formula  symmetry  system  theory  remark  result  measured
rhombohedral Sr3V2O8 (strontium orthovanadate)  R-3m  -  r2SCANh  -  calculated band gap 5.1 eV  optical gap 3.85 eV (rhombohedral, fundamental absorption boundary, optical absorption)
orthorhombic SnLi2TeO6  Pnn2  (101) surface  r2SCAN  may be polar  surface energy 1.1 J/m²  -
tetragonal Cu2LiSe2  P-4m2  -  r2SCAN  -  phonon-limited resistivity at 300 K 40 μΩ cm  -
RaCo2(PO4)2  P-3  -  r2SCAN+U  -  formation energy -2.4 eV per atom  -
HfZr12Al3  P4/mmm  -  r2SCAN  -  density 6.52 g/cm³; energy above competing phases 34 meV/atom; cohesive energy 5.54 eV/atom; states at Fermi level 0.96 per eV per atom  -
zinc-blende cobalt mononitride  -  -  PBEsol  -  shear modulus 52 GPa; Young's modulus 147 GPa  -
ZnAl2GeN4  Pmn21  -  r2SCAN, of the electrons alone, at long wavelengths  -  birefringence 0.030; refractive index 2.189  -
double perovskite InKCs2F6  -  -  r2SCAN  -  magnetic moment 0.0 μB per atom  -
hexagonal V3Mg2O8  P63mc  -  r2SCAN+U  -  formation energy -2.6 eV per atom  -
tetragonal cadmium diphosphide  -  -  r2SCAN  -  formation energy -0.2 eV per atom  -
Sb2OS2  P-1  -  an independent-particle absorption spectrum (r2SCAN, shifted to HSE06's gap)  -  calculated height of the onset of absorption above the band gap 0.03 eV; birefringence at 589 nm 0.213; refractive index at 589 nm 3.43  refractive index 2.75 (kermesite, at 589 nm, anisotropic crystal)
orthorhombic NbIBr2Cl  Immm  (112) surface  r2SCAN+rVV10  -  surface energy 0.2 J/m²  -
Ga2S3  R-3c  -  r2SCAN, quasi-harmonic to first order  -  mean linear thermal expansion at 300 K by r2SCAN 12.2 10⁻⁶/K; mean linear thermal expansion from 300 to 1000 K by r2SCAN 13.0 10⁻⁶/K; mean Grüneisen parameter at 300 K by r2SCAN 1.70; thermal pressure coefficient at 300 K by r2SCAN 3.48 MPa/K  -
tetragonal HgCu2SiTe4  I-42m  -  Boltzmann equation in r2SCAN+rVV10  -  share of the lattice thermal conductivity that is tunnelling between modes at 300 K by the Boltzmann equation in r2SCAN 3.25 %; ratio of the best direction's lattice thermal conductivity to the worst's at 300 K by the Boltzmann equation in r2SCAN 1.30; lattice thermal conductivity in its worst direction at 300 K by the Boltzmann equation in r2SCAN 2.16 W/(m K); mean width of the phonons, as a share of their frequency, at 300 K by the Boltzmann equation in r2SCAN 2.13 %; mean lattice thermal conductivity in r2SCAN with dispersion forces at 300 K 2.59 W/(m K)  -
monoclinic RuYCaSrO6  P21  -  r2SCAN  -  density 5.20 g/cm³; energy above competing phases 17 meV/atom; cohesive energy 5.86 eV/atom  -
tetragonal Hf2ScSb  I-4  (001) surface  r2SCAN  -  work function 3.7 eV  -
LiNd2S3  C2/m  -  r2SCAN, from the optical spectrum  -  plasma energy of the free electrons 3.68 eV  -
rhombohedral SnGeO3  R-3  -  r2SCAN's bands fitted to HSE06's (with spin-orbit coupling)  -  band gap of the bands used, in HSE06 with spin-orbit coupling 2.59 eV  -
monoclinic In2Cu2Se3S  C2  temperature: 300, mass of: Se, mass: 127.6  Boltzmann equation in r2SCAN+rVV10, with Se's mass set to 127.6  -  share of the lattice thermal conductivity that is tunnelling between modes at 300 K by the Boltzmann equation in r2SCAN, with one element's mass changed 1.40 %; share of the heat-carrying phonons' scattering that is by four-phonon collisions at 300 K by the Boltzmann equation in r2SCAN, with one element's mass changed 18.5 %; free path beyond which half of the heat is carried at 300 K by the Boltzmann equation in r2SCAN, with one element's mass changed 112.8 nm; lattice thermal conductivity along a at 300 K by the Boltzmann equation in r2SCAN, with one element's mass changed 5.68 W/(m K); lattice thermal conductivity along b at 300 K by the Boltzmann equation in r2SCAN, with one element's mass changed 5.37 W/(m K); lattice thermal conductivity along c at 300 K by the Boltzmann equation in r2SCAN, with one element's mass changed 5.59 W/(m K)  -
orthorhombic KHgI3 (potassium triiodomercurate)  Pna21  -  r2SCAN+rVV10  -  density 5.08 g/cm³; energy above competing phases 1 meV/atom; cohesive energy 2.08 eV/atom  -
ZnPtO3  R-3  -  Boltzmann equation in r2SCAN+rVV10  -  share of the lattice thermal conductivity that is tunnelling between modes at 300 K by the Boltzmann equation in r2SCAN 1.73 %; ratio of the best direction's lattice thermal conductivity to the worst's at 300 K by the Boltzmann equation in r2SCAN 1.85; lattice thermal conductivity in its worst direction at 300 K by the Boltzmann equation in r2SCAN 8.38 W/(m K); mean width of the phonons, as a share of their frequency, at 300 K by the Boltzmann equation in r2SCAN 0.97 %; mean lattice thermal conductivity at 300 K by the Boltzmann equation in r2SCAN 13.12 W/(m K)  -
monoclinic K2SeO4 (potassium selenate)  P21/c  -  G₀W₀@r2SCAN  -  calculated excess of the least direct gap over the band gap by G0W0, before the exciton 0.04 eV  -
orthorhombic SnCu2Rb2Te4  Fmm2  -  r2SCAN  -  formation energy -0.6 eV per atom  -
A15 AuZr3  -  -  r2SCAN  -  volume 21 Å³ per atom  volume 20.64 Å³/atom (diffraction)
orthorhombic InZn3CuS5  C2221  temperature: 300  HSE06  -  lattice thermal conductivity along c at 300 K by the Boltzmann equation in HSE06 13.31 W/(m K)  -
rhombohedral InSbTe3  R3m  -  HSEsol  -  formation energy -0.2 eV per atom  -
orthorhombic ZrNi2Ge  Pnma  -  r2SCAN  -  magnetic moment 0.0 μB per atom  -
olivine-type Mg2SiS4  Pnma  -  r2SCAN+rVV10  -  lattice thermal conductivity along a at 300 K by the Boltzmann equation in r2SCAN 3.71 W/(m K); lattice thermal conductivity along b at 300 K by the Boltzmann equation in r2SCAN 4.90 W/(m K); lattice thermal conductivity along c at 300 K by the Boltzmann equation in r2SCAN 7.27 W/(m K); free path beyond which half of the heat is carried at 300 K by the Boltzmann equation in r2SCAN 33.7 nm; mean lattice thermal conductivity with one isotope of each element at 300 K by the Boltzmann equation in r2SCAN 5.39 W/(m K); share of the heat-carrying phonons' scattering that is by four-phonon collisions at 300 K by the Boltzmann equation in r2SCAN 5.3 %  -
Be4Te3Se  P-4m2  (114) surface  r2SCAN+rVV10  -  ionization energy 5.6 eV  -
tetragonal Cu5GeP  P4/mmm  (001) surface  r2SCAN  -  surface energy 1.1 J/m²  -
tetragonal Bi2PdCa  P4/nmm  -  r2SCAN+rVV10  -  volume 26 Å³ per atom  -
Al3BC3  P63/mmc  -  HSE06  -  calculated band gap 2.6 eV  -